Crystal & Space group & System & Theory & Néel temperature from linear-response theory [K] & experiment \\
\hline
Sr3Co2O6 & Imm2 & - & r2SCAN linear response, Monte Carlo & 352 & - \\
RbCoAlAs$_{2}$ & P4$_{2}$/mmc, tetragonal & - & r2SCAN linear response, Monte Carlo & 268 & - \\
MnCuP & P4/nmm, tetragonal & - & r2SCAN linear response, Monte Carlo & 936 & - \\
HgIr$_{2}$O$_{6}$ & C2/m, monoclinic & - & r2SCAN linear response, Monte Carlo & 305 & - \\
RbFeZnP2 & I-4m2 & - & r2SCAN linear response, Monte Carlo & 668 & - \\
FeTlO2 & R32 & - & r2SCAN linear response, Monte Carlo & 961 & - \\
LiNi$_{2}$FeO$_{4}$ & I4/mmm, tetragonal & transition: Néel & r2SCAN linear response, Monte Carlo & 350 & - \\
VO & C2/m, monoclinic & transition: Néel & r2SCAN linear response, Monte Carlo & 845 & - \\
K$_{2}$Fe$_{4}$O$_{7}$ & P$\bar{3}$1m, trigonal & - & r2SCAN linear response, Monte Carlo & 938 & - \\
InVCl$_{2}$F$_{2}$ & P4/mmm, tetragonal & - & r2SCAN linear response, Monte Carlo & 44 & - \\
CoMnI$_{4}$ & P222$_{1}$, orthorhombic & transition: Néel & r2SCAN linear response, Monte Carlo & 130 & - \\
CaTcO3 & Pm-3m & - & r2SCAN linear response, Monte Carlo & 918 & CaTcO3 (Pnma): Néel temperature = 800 K (roughly, by neutron diffraction) \\